DFT results

Within r²SCAN, TaPt2 (space group Immm) (at 6 GPa) is found to have a V/N of 15 Å^3/atom. As measured, TaPt2 (Cmcm) at ambient pressure has a volume of 15.90 Å³/atom (diffraction).
PdPt2TeS5 (space group Cm) was studied in LDA, where its V/N equals 18 Å^3/atom.
Within LDA, YScV2O8 (space group I-4) is found to have a V/N of 11 Å^3/atom.
Within GGA-PBEsol, L12 Fe3Ga (space group Pm-3m) is found to have a V/N of 12 Å^3/atom. Experiment gives it a volume of 12.45 Å³/atom (diffraction).
Within HSE06+D3(BJ), Cd3InAlS6 (space group R3m) is found to have a V/N of 22 Å^3/atom.
Rb2SnCl2I4 (space group C2/m) was studied in GGA-PBEsol, where its V/N equals 38 Å^3/atom.
K2CrH5 (space group P4/mmm) was studied in r²SCAN, where its V/N equals 16 Å^3/atom.
SrZrO3 (space group R3c) was studied in PET-OMAD-S (machine-learned potential), where its V/N equals 14 Å^3/atom. As measured, SrZrO3 (Pnma) has a volume of 13.79 Å³/atom (diffraction).
Ba2CaZnC4O12 (space group Pm) was studied in SevenNet-l3i5+D3(BJ) (machine-learned potential), where its V/N equals 13 Å^3/atom.
Ti4IrRh (space group P4/mmm) was studied in HISS, where its V/N equals 15 Å^3/atom.
Within HSE, Zr2WNi (space group P4/mmm) is found to have a V/N of 18 Å^3/atom.
Within LDA, Al2PN (space group P4/mmm) is found to have a V/N of 12 Å^3/atom.